Calculated properties

- Al5P3As2 (R3m), ε = +2% along [0001], all other strain components zero: MACE-MPA-0 (machine-learned potential) strain energy per atom 4.425 meV/atom, longitudinal stress in uniaxial tension (+) or compression (−) 3.224 GPa
- La4CuInO8 (C2/m): revPBE+D3(BJ) (remark: doubtful: the gap is so narrow that the bands may be inverted) conduction-band effective mass 0.50 m_e
- CdHg4S5 (I-4m2): Stillinger-Weber (force field) C44 32.14 GPa, Poisson's ratio νH in the Hill approximation 0.321, longitudinal sound speed in the polycrystalline material 3.809 km s⁻¹, shear sound speed (polycrystalline) 1.956 km s⁻¹, Debye temperature (elastic) 222.9 K
- W2Nb2SSe7 (P3m1): r2SCAN+D3(BJ) atomic volume 20.9 Å^3/atom
- AlNbO4 (aluminum niobate) (P-4m2): DFT (PBEsol) (remark: doubtful) conduction-band effective mass 0.70 m_e
- MgZnSe2 (P3m1), +1.5% [11-20] uniaxial strain: DFT (PBE) conduction-band effective mass 0.13 m_e
- ScGaO3 (R-3), R-3 order with 38% unlike pairs: MACE-MPA-0 (machine-learned potential) atomic volume 11.0 Å^3/atom
- TiMo2 (Fmmm), -1% [010] uniaxial strain: DFT (PBE) lattice parameter along the a axis 3.160 Å, lattice constant b 4.524 Å, c-axis length 13.32 Å, ρ_calc 8.367 g/cc, average distance from each atom to its closest neighbor 2.709 Å, smallest first-neighbour distance of titanium 2.740 Å
- PdNi3Sn4 (Pm), biaxial ε∥ = +1%, (100) plane: DFT (PBEsol) longest center-to-vertex distance in the Sn coordination polyhedron 2.805 Å, perpendicular strain ε⊥ along the (100) normal -1.299 %
- InGaS2 (P-6m2): hybrid DFT (HSE06) computed energy gap 1.91 eV
- LaTaO4 (lanthanum tantalate) (P-4m2), fixed YTaO4 cell: DFT (LDA) hole effective mass (harmonic mean over directions) 1.110 m_e
- KH2PO3S (Cm), +1% biaxial strain in the (010) plane: DFT (PBEsol) strain energy per atom 0.103 meV/atom, average of the two in-plane principal stresses (tension taken as positive) 0.376 GPa
- SnWO5 (Pmm2): DFT (PBEsol) (remark: doubtful: the gap is so narrow that the bands may be inverted) conduction-band effective mass 0.27 m_e
- SnGe (F-43m): optB88-vdW G_VRH 27.16 GPa, Young's modulus E in the Hill approximation 67.94 GPa, C11 70.94 GPa, C12 32.67 GPa, C44 34.35 GPa
- HfTi3O8 (P-4m2), [110]–[001] shear strain: +6.75%: MACE-MPA-0 (machine-learned potential) (remark: doubtful: the cells may differ in a second way, such as a distortion that only some of them made, so their differences needn't come from the stated change) strain energy per atom 7.503 meV/atom
- Al3InP4 (Pm-3m): DFT (LDA) density of electronic states g(E) within roughly 0.2 eV on either side of the Fermi level 0.444 states/eV per atom
- TaRuAgAl (F-43m): DFT (PBE) ΔEf -0.08 eV per atom
- HfZrO4 (HZO) (Pban): DFT (LDA) (remark: doubtful: it includes the strain energy of another functional's geometry) ΔEf -3.87 eV per atom
- wurtzite gallium phosphide, (11-20)-plane biaxial strain: +4.5%, cell clamped out of plane: DFT (PBEsol) average distance from each atom to its closest neighbor 2.402 Å, smallest first-neighbour distance of gallium 2.402 Å, longest center-to-vertex distance in the Ga coordination polyhedron 2.458 Å
- LiAlAs2O7 (C2): DFT (PBE) lattice parameter along the a axis 6.680 Å, lattice constant b 8.133 Å, c-axis length 4.708 Å, ρ_calc 3.964 g/cc, average distance from each atom to its closest neighbor 1.751 Å, ∠(a, c) of the conventional cell 104.3 deg [experimental value: a = 6.583, b = 8.007, c = 4.635 Å (single crystal, 293 K, single-crystal X-ray diffraction, on the paper's own axes); LiAlAs2O7 (monoclinic): density 4.146 g/cm³ (calculated from lattice parameters, X-ray)]
- HfTiS2Se2 (C2): DFT (PBEsol) hole effective mass (harmonic mean over directions) 0.899 m_e, G_VRH 7.62 GPa, Young's modulus E in the Hill approximation 19.07 GPa, Poisson's ratio νH in the Hill approximation 0.251, longitudinal sound speed in the polycrystalline material 2.252 km s⁻¹
- delafossite CuInO2 (R-3m), -0.8% biaxial strain in the (10-10) plane: DFT (PBE) atomic volume 14.2 Å^3/atom [experimental value: unstrained CuInO2 (R-3m): volume 13.60 Å³/atom (diffraction)]
- CdZn3O4 (Cm): DFT (PBEsol) smallest first-neighbour distance of zinc 1.945 Å, longest center-to-vertex distance in the Zn coordination polyhedron 2.022 Å
- In2GaAlP4 (P-4m2), biaxial ε∥ = +1%, (001) plane: DFT (r2SCAN) perpendicular strain ε⊥ along the (001) normal -1.009 %
- FePtPdNi (R3m), biaxial ε∥ = -1%, (10-10) plane: vdW-DF-cx density of electronic states g(E) within roughly 0.2 eV on either side of the Fermi level 0.992 states/eV per atom, mean magnitude of the group velocity on the Fermi surface 3.439 10⁵ m/s, electron spin polarization in an energy window around EF -45.05 %, largest atomic spin magnetic moment 2.792 μB
- YInAl2O6 (R32): DFT (PBE) conduction-band effective mass 0.34 m_e
- BaSrPb2O6 (Imm2), [100]–[010] shear strain: +1.5%: DFT (PBEsol) (remark: doubtful) hole effective mass (harmonic mean over directions) 0.946 m_e
- Cu3GaN (Pm-3m): DFT (PBEsol) lowest Γ-point phonon frequency excluding acoustic modes (imaginary reported as negative) -44.53 1/cm
- CsSn4As3 (P4/mmm): DFT (r2SCAN) computed energy gap 0.00 eV
- NbZrCrN3 (P3m1): DFT (PBE) density of electronic states g(E) within roughly 0.4 eV on either side of the Fermi level 0.390 states/eV per atom, largest atomic spin magnetic moment 2.049 μB
- KYMn2O6 (P-6m2): DFT (PBE) lattice parameter along the a axis 5.338 Å, c-axis length 4.843 Å, ρ_calc 4.639 g/cc, average distance from each atom to its closest neighbor 2.058 Å
- Al4Se3S (P3m1): PBE+D3(BJ) conduction-band effective mass 0.48 m_e